Simulation summary

PET-OMat-S (machine-learned potential) predicts that HfZrAlAsTe2 (P-4m2) (2 + 2 superlattice) has a volume of 21.9 Å³ per atom.
PBE predicts that Sc2TaNbO8 (Cmmm) (2 + 2 superlattice) has a volume of 12.1 Å³ per atom.
PBEsol gives PdCoGeSi (Pm) a volume of 13.6 Å³ per atom.
PBE gives 2H-Au a volume of 18.0 Å³ per atom. In the lab, it shows a volume of 17.77 Å³/atom (diffraction).
PET-OMAD-S (machine-learned potential) predicts that Cd2ZnHgS2Se2 (R3m) (2 + 2 superlattice) has a volume of 25.1 Å³ per atom.
EAM (force field) predicts that AgAu (P3m1) (4 + 4 superlattice) has a volume of 17.0 Å³ per atom.
SevenNet-0 (machine-learned potential) predicts that CuNiInSb (Pm) (1 + 1 superlattice) has a volume of 17.6 Å³ per atom.
r2SCAN gives LaGe2 (P6/mmm) a volume of 24.2 Å³ per atom.
PET-OMat-S+D3(BJ) (machine-learned potential) predicts that marcasite FeS2 (Pnnm) has a volume of 13.2 Å³ per atom. Experimentally, it has a volume of 13.61 Å³/atom (diffraction).
PET-MAD-S 1.6 (machine-learned potential) gives CdHgS2 (Pmc2_1) (1 + 1 superlattice) a volume of 25.8 Å³ per atom.
PBE gives YAl2SiGe (P3m1) (1 + 1 superlattice) a volume of 20.6 Å³ per atom.
PET-OMat-S (machine-learned potential) gives In3GaAs4 (R3m) a volume of 28.2 Å³ per atom.
PET-MAD-S 1.6 (machine-learned potential) predicts that TiPtSe2Te2 (P3m1) (1 + 1 superlattice) has a volume of 25.2 Å³ per atom.
MEAM (force field) gives CrFe (Pm-3m) (1 + 1 superlattice) a volume of 11.8 Å³ per atom.
PET-OMAD-S (machine-learned potential) gives HfZr (P-6m2) (3 + 3 superlattice) a volume of 22.1 Å³ per atom.
PBEsol gives TiCoPtCu (Pmmm) a volume of 12.7 Å³ per atom.